DFT results

HSE gives Fe2RuAl3 (P4/mmm) (remark: doubtful: it relaxed to a cell whose proportions differ from the given one's by over 8%) a net moment of 0.87 μB per atom. optB86b-vdW+U+SOC predicts that MoHgInF6 (P312) has a net moment of 0.10 μB per atom. SCAN predicts that Co$_3$Hf (Pm$\bar{3}$m) has a net moment of 0.73 μB per atom. As measured, Co3Hf (C15, Fd-3m) has a saturation moment per atom of 0.09 μB. GGA-PBEsol gives L12-ordered CoNi$_3$ ((001) biaxial strain, ε$_∥$ = +2.4%, ε$_⊥$ = 0) a net moment of 0.92 μB per atom. Experiment gives unstrained Co0.25Ni0.75 (alloy, Fm-3m) a saturation moment per atom of 0.89 μB. DFT-LDA gives RuCs$_2$Br$_6$ (Fm$\bar{3}$m) a net moment of 0.22 μB per atom. r²SCAN predicts that AlCoMn$_2$ (F$\bar{4}$3m) ((110) biaxial strain, ε$_∥$ = +3%, ε$_⊥$ = 0) (remark: doubtful: the run may have ended in a false, metastable or unconverged electronic or spin state) has a net moment of 2.00 μB per atom. In experiments on unstrained AlCoMn2 (F-43m), the saturation moment per atom is 0.4875 μB (polycrystal, 5 K, SQUID). DFT-LDA gives CoNiAg (I4mm) a net moment of 0.75 μB per atom. r²SCAN gives Ir$_3$Fe (P4/mmm) (+2.25% (001) biaxial strain) a net moment of 0.00 μB per atom. MGGAC predicts that orthorhombic CuGeO3 (Pmma) (+0.5% biaxial strain in the (001) plane) (remark: not the ground state) has a net moment of 0.20 μB per atom. r2SCAN+rVV10 predicts that CrVB$_4$ (Pmmm) has a net moment of 0.27 μB per atom. r2SCAN+D3(BJ) predicts that CuSeO<sub>3</sub> (P-1) (on the lattice of AgSeO3) (remark: doubtful: it relaxed to a cell whose proportions differ from the given one's by over 8%) has a net moment of 0.20 μB per atom. Measurements on unstrained CuSeO3 (Pnma) find a saturation moment per atom of 0.14 μB (powder, magnetometry). r²SCAN gives gamma′-tetracobalt nitride (under uniaxial strain of +2% in the [111] direction) a net moment of 1.35 μB per atom. optPBE-vdW gives RuNO$_2$F$_6$ (Cmmm) (under an applied pressure of 6 GPa) a net moment of 0.30 μB per atom. DFT-LDA predicts that TiNaSe$_2$ (I$\bar{4}$m2) has a net moment of 0.15 μB per atom. GGA-PBEsol predicts that Fe$_5$Ni (P2/m) (remark: doubtful) has a net moment of 0.54 μB per atom. HSE predicts that TiTaMg2 (P4/mmm) (on the lattice of TiTaIn2) has a net moment of 0.38 μB per atom. r²SCAN gives Co$_6$Ti$_2$ScLu$_3$ (Cm) (remark: doubtful) a net moment of 0.26 μB per atom. LC-ωPBE predicts that WMoSc$_2$Mg$_2$O$_8$ (C2/m) (under uniaxial strain of +1.5% in the [010] direction) (remark: not the ground state) has a net moment of 0.00 μB per atom. GGA-PBEsol gives Fe$_4$YMg (F$\bar{4}$3m) a net moment of 1.09 μB per atom. r²SCAN predicts that Co$_5$Ag$_2$ (I4/mmm) (remark: doubtful: it relaxed to a cell whose proportions differ from the given one's by over 8%) has a net moment of 1.36 μB per atom. r²SCAN gives NiSbO$_2$ (C222$_1$) (+3% strain along [100], no Poisson relaxation) a net moment of 0.26 μB per atom. M06-SX predicts that L21 AlCo$_2$Ta has a net moment of 0.50 μB per atom. When it is measured, the saturation moment per atom is 0.375 μB (L2_1). mTASK predicts that Mo$_2$Nb$_2$Se$_5$Te$_3$ (P3m1) has a net moment of 0.16 μB per atom. DFT-LDA gives Ag$_3$Ni$_2$ (R$\bar{3}$m) (remark: doubtful) a net moment of 0.09 μB per atom. BEEF-vdW predicts that Fe3Ge (Fm-3m) (+2.4% uniaxial strain along [111], other dimensions held) has a net moment of 1.54 μB per atom. In experiments on unstrained Fe3Ge (Fm-3m), the saturation moment per atom is 1.323 μB (saturation magnetisation). GGA-PBEsol predicts that Pt$_9$Mn$_2$Hf (P$\bar{3}$m1) has a net moment of 0.71 μB per atom. HSE predicts that Co$_4$La$_2$Ge$_3$As (Amm2) (in the La$_2$Co$_4$Sb$_3$As lattice) (remark: doubtful: it relaxed to a cell whose proportions differ from the given one's by over 8%) has a net moment of 0.77 μB per atom. r2SCAN+rVV10 predicts that hexagonal Mn$_3$Ge (+1.2% (11$\bar{2}$0) biaxial strain) has a net moment of 2.66 μB per atom. Experiment gives unstrained Mn3Ge (D0_22, I4/mmm) a saturation moment per atom of 0.23 μB (298 K, composition Mn3.4Ge). MGGAC predicts that GdHAt$_2$ (P6$_3$/mmc) (in the LuHAt$_2$ lattice) has a net moment of 1.75 μB per atom. r²SCAN predicts that YTiS (P4/nmm) has a net moment of 0.28 μB per atom. r2SCAN+D3(BJ) predicts that VSnS$_4$ (P2/m) has a net moment of 0.17 μB per atom. r²SCAN gives CaMnS2O8 (C2/m) (on the lattice of CaCoS2O8) a net moment of 0.42 μB per atom.